Calculated properties

monoclinic HfSnS₄ [Pc]
functional: AM05
calculated electronic band gap: 0.3 eV

Ti4SiPd [P-6m2], (11-20) surface, 4.5 Å film
functional: DFT (PBEsol)
calculated electronic band gap: 0.0 eV

rhombohedral V₃Sb₂ [R3̄m]
functional: SCAN
calculated electronic band gap: 0.0 eV
measured: band gap 0 eV (a metal, no gap)

(101) tetragonal bismuth oxyselenide surface [I4/mmm], 11.1 Å thick film
functional: HSE06+D3(BJ)
calculated electronic band gap: 2.1 eV

hexagonal MoSSe [P6₃mc], nanosheet, 1-layer-thick film
functional: DFT (PBE)
calculated electronic band gap: 1.7 eV
measured: MoSSe (Janus 1H monolayer, P3m1): optical gap 1.75 eV (monolayer, 77 K, photoluminescence)

orthorhombic antimony trisulfide [Pnma]
functional: DFT-LDA
calculated electronic band gap: 1.1 eV
measured: band gap 1.72 eV (orthorhombic, 298 K, direct)

Ga4AlPAs4 [Imm2]
functional: LDA+SOC
calculated electronic band gap: 0.7 eV

SnSe2, sheet
functional: HSE06@PBE
calculated electronic band gap: 1.4 eV

monoclinic CdSnBr₄ [C2/m]
functional: rev-vdW-DF2
calculated electronic band gap: 2.2 eV

alpha-quartz GeO2 [P3221], (0001) surface, 11.3 Å film
functional: HSE06@PBE
calculated electronic band gap: 4.9 eV
measured: bulk GeO2 (hexagonal, quartz type, P3121): band gap 6.6 eV

(010) monoclinic KYAl₈ surface [C2/m], 6.4 Å thick film
functional: DFT-LDA
calculated electronic band gap: 0.0 eV

Sr₂PdO₃, film with its surfaces parallel to the (001) planes, thickness: approx. 13 Å
functional: DFT-LDA
calculated electronic band gap: 0.2 eV